Simulation summary

In2PAs (space group Pmm2), (001) in-plane biaxial strain of +4.5%; GFN1-xTB (tight binding); volume per atom: 28.0 Å3/atom
Al2AsSb (space group R3m), under uniaxial strain of +1% in the [11-20] direction; optB88-vdW; volume per atom: 27.0 Å3/atom
CaHF (space group F-43m); PET-MAD-S 1.6 (machine-learned potential); volume per atom: 13.3 Å3/atom
trigonal Te (space group P3121), under uniaxial strain of +3% in the [1-100] direction; r2SCAN+D3(BJ); volume per atom: 34.4 Å3/atom; vs lab value: unstrained Te (P3121): volume = 34.00 Å³/atom (diffraction)
SiO2 (space group I41/amd), +4.5% biaxial strain in the (100) plane; non-SCC DFTB (tight binding); volume per atom: 8.7 Å3/atom; vs lab value: unstrained SiO2 (P3221): volume = 12.55 Å³/atom (diffraction)
Ti3Zr2Hf2N7 (space group R3m), (0001) in-plane biaxial strain of -0.75%; DFT-LDA; volume per atom: 10.3 Å3/atom
Cs2LiYF6 (space group Fm-3m); SevenNet-0 (machine-learned potential); volume per atom: 17.9 Å3/atom
Ag7MnAs4 (space group P-42m); MACE-MPA-0 (machine-learned potential); volume per atom: 21.2 Å3/atom
MoWSi4 (space group P2), under uniaxial strain of +3% in the [100] direction; PET-OMat-S+D3(BJ) (machine-learned potential); volume per atom: 13.4 Å3/atom
Cs3Bi (space group Fm-3m); DFT (PBE); volume per atom: 53.7 Å3/atom
MoWO6 (space group Fm-3m), (001) in-plane biaxial strain of +1.2%; PET-OMAD-S (machine-learned potential); volume per atom: 14.0 Å3/atom
PtLu2Li (space group Fm-3m); SCAN; volume per atom: 19.5 Å3/atom
Ir4Cd (space group R-3m); r2SCAN meta-GGA; volume per atom: 15.1 Å3/atom
BN (space group F-43m), (111) in-plane biaxial strain of -1.5%; DFT (PBE); volume per atom: 5.8 Å3/atom; vs lab value: unstrained BN (F-43m): volume = 5.91 Å³/atom (diffraction)
CoTa2 (space group I4/mcm), (001) in-plane biaxial strain of -2%; EAM (force field); volume per atom: 15.5 Å3/atom; vs lab value: unstrained CoTa2 (I4/mcm): volume = 15.49 Å³/atom (diffraction)
Zn2PdRu (space group Pmm2), (010) in-plane biaxial strain of +0.5%; PET-MAD-S 1.6 (machine-learned potential); volume per atom: 14.0 Å3/atom
MgFBr (space group P63/mmc), -1.2% uniaxial strain along [1-100]; CHGNet 0.3.0 (machine-learned potential); volume per atom: 23.2 Å3/atom
TiSi7C8 (space group P3m1); GFN1-xTB (tight binding); volume per atom: 11.3 Å3/atom
Zn2SbBr (space group R-3m); PET-OMat-S (machine-learned potential); volume per atom: 24.2 Å3/atom
β-SiC, under uniaxial strain of +2.4% in the [001] direction; Tersoff (force field); volume per atom: 9.9 Å3/atom; vs lab value: unstrained SiC (F-43m): volume = 10.35 Å³/atom (diffraction)
CsPbI3 (space group P4/mbm); DFT (PBE); volume per atom: 50.8 Å3/atom; vs lab value: CsPbI3 (Pnma): volume = 44.51 Å³/atom (295 K, diffraction)
orthorhombic SiSe2 (space group Ibam), +1.5% biaxial strain in the (100) plane; DFT-LDA (remark: doubtful: it relaxed to a cell whose proportions differ from the given one's by over 8%); volume per atom: 25.9 Å3/atom; vs lab value: unstrained SiSe2 (Ibam): volume = 28.28 Å³/atom (diffraction)
Ru3CoSi4 (space group Pm), pressure: 6 GPa; DFT (PBE); volume per atom: 12.9 Å3/atom
Al3B5N8 (space group Pm); rev-vdW-DF2; volume per atom: 10.7 Å3/atom